Cs4Au2SbP in No. 38
functional: hybrid DFT (HSE06)
volume: 39.6 Å³/atom

GaAl3P2Sb2 in Cm, +3% biaxial strain in the (001) plane, other dimensions held
functional: DD-r2SCANH
theoretical smallest direct gap: 0.949 eV

C4H6Cl10Si4 in P-1
functional: HSE06+D3
volume: 19.8 Å³/atom
measured: volume 18.94 Å³/atom (293 K, diffraction)

NbNiPt in No. 28
functional: hybrid DFT (HSE06)
theoretical band gap: 0.00 eV

CoNi4Cu4In3 in No. 156, at 3 GPa
functional: HISS
magnetic moment: 0.24 μB/atom

Sc4FeCo3 in No. 123
functional: SevenNet-l3i5 (machine-learned potential)
shear modulus (Hill average): 25.32 GPa
Young's modulus (Hill average): 70.82 GPa
elastic constant C11: 176.3 GPa
elastic constant C12: 87.24 GPa
elastic constant C13: 85.30 GPa
elastic constant C33: 178.6 GPa

Li2TaNbO6 in No. 146
functional: GW (G₀W₀@r2SCAN)
theoretical smallest direct gap: 5.328 eV

PbCd4Te5 in No. 44
functional: DSH
theoretical band gap: 2.05 eV

Zr4S5Se2Te in No. 156, at 8 GPa
functional: GFN1-xTB (tight binding)
remark: doubtful: it relaxed to a cell whose proportions differ from the given one's by over 8%
density of states within about 0.4 eV of the Fermi level: 0.889 states/eV per atom

BeCdGeO4 in No. 82
functional: SevenNet-0+D3(BJ) (machine-learned potential)
lowest optical phonon at the zone centre (negative if imaginary): 108.4 cm⁻¹

VNi5 in No. 12
functional: DFT-PBEsol
density of states within about 0.2 eV of the Fermi level: 1.040 states/eV per atom
shear modulus (Hill average): 105.7 GPa
Young's modulus (Hill average): 276.5 GPa
Poisson's ratio (Hill average): 0.308
longitudinal speed of sound in a polycrystal: 6.509 km/s
transverse speed of sound in a polycrystal: 3.431 km/s

LuCoF5 in No. 15
functional: DFT (r2SCAN)
lattice constant a: 8.857 Å
lattice constant b: 6.643 Å
lattice constant c: 7.371 Å
density: 5.506 g/cm³
mean distance to the nearest neighbour: 2.033 Å
β of the conventional cell: 113.8 °

La2V2C3 in No. 12
functional: DFT (r2SCAN)
volume: 16.0 Å³/atom

EuI3O9 in No. 14
functional: hybrid DFT (HSE06)
theoretical band gap: 2.98 eV

WCrPd4 in No. 123
functional: SCAN
remark: not the ground state; doubtful
density of states within about 0.2 eV of the Fermi level: 0.905 states/eV per atom

CdSbS2Cl in C2/m
functional: r2SCAN+D3(BJ)-ATM
formation energy: -0.80 eV/atom

InAl4N2As3 in I-4m2
functional: hybrid DFT (HSE06)
density of states within about 0.2 eV of the Fermi level: 0.074 states/eV per atom
shear modulus (Hill average): 46.75 GPa
Young's modulus (Hill average): 121.4 GPa
elastic constant C11: 177.9 GPa
elastic constant C12: 66.47 GPa
elastic constant C13: 79.42 GPa

InSb in No. 63, biaxially strained by +1% in the (100) plane
functional: DFT (r2SCAN)
density of states within about 0.4 eV of the Fermi level: 0.381 states/eV per atom
energy relative to the unstrained cell: 1.426 meV/atom
mean in-plane stress, positive in tension: 0.847 GPa

VCoGe2 in P4/nmm
functional: SevenNet-0 (machine-learned potential)
remark: doubtful: it relaxed to a cell whose proportions differ from the given one's by over 8%
formation energy: -0.23 eV/atom

Nb3Mo2Al in No. 123
functional: hybrid DFT (HSE06)
formation energy: -0.22 eV/atom

BaCa4Te3Se2 in No. 8, +2.4% biaxial strain parallel to (010), zero out-of-plane strain
functional: DFT (r2SCAN)
hole mass (harmonic mean over directions): 0.428 m_e
energy relative to the unstrained cell: 10.52 meV/atom
mean in-plane stress, positive in tension: 2.075 GPa

Ba2SrCl6 in No. 189
functional: SevenNet-l3i5 (machine-learned potential)
remark: without LO-TO splitting
highest zone-center phonon: 211 cm-1

AgCNS in No. 15, biaxially strained by -0.5% in the (100) plane
functional: DFT (r2SCAN)
volume: 17.8 Å³/atom
measured: unstrained AgCNS (C2/c): volume 18.00 Å³/atom (293 K, diffraction)

AlB2-type CrB2 in No. 191
functional: DFT (LDA)
density of states within about 0.2 eV of the Fermi level: 0.888 states/eV per atom
mean Fermi velocity: 2.885 10⁵ m/s
largest spin moment on one atom: 0.000 μB
measured: ordered moment 0.5 μB (for Cr, in a cycloidal order, by neutron scattering, on a very thin sample)